Computed values

Experimentally, TiO2 (TiO2 (B), C2/m) has a band gap of 3.0 eV (n-type). TiO2(B) [C2/m] ((001) biaxial strain, ε = -3%) was studied in DFT-PBEsol, where its calculated band-gap energy equals 2.91 eV. Within HSE06@PBE, GeSi3 [Pmn21] ((010) biaxial strain, ε = +1.5%) is found to have a calculated band-gap energy of 1.01 eV. MoW3S5Se3 [P3m1] was studied in DFT-HSE06, where its calculated band-gap energy equals 1.31 eV. In2Al5PAs6 [Cm] (+1.8% shear strain between [100] and [010]) was studied in DFT-r2SCAN, where its calculated band-gap energy equals 1.60 eV. Within PBE0@PBE, LaN3O9 [C2221] is found to have a calculated band-gap energy of 3.18 eV. Cu2SbBi [P-6m2] was studied in DFT (LDA), where its calculated band-gap energy equals 0.00 eV. Within PW91, AgMo2KC2 [P-6m2] is found to have a calculated band-gap energy of 0.00 eV. CuZnTe2 [Pmc21] was studied in DFT-HSE06, where its calculated band-gap energy equals 0.00 eV. InGa3Se2S2 [P3m1] (-3% uniaxial strain along [1-100]) was studied in DFT (LDA), where its calculated band-gap energy equals 0.96 eV. Measurements on MgF2 (P42/mnm) at ambient pressure find a band gap of 12.0 eV. pyrite-type MgF2 (at 10 gigapascals) was studied in DFT-HSE06, where its calculated band-gap energy equals 9.97 eV. Measurements on MoSSe (P3m1) find an optical gap of 1.78 eV (film, 1 layer, 0 K, photoluminescence of the neutral exciton). Within HSE06@PBE, MoSSe [P-6m2] (+3% (0001) biaxial strain, out-of-plane dimension fixed) is found to have a calculated band-gap energy of 0.68 eV. HfSi5Ge6 [Cm] was studied in PBE0@PBE, where its calculated band-gap energy equals 1.26 eV.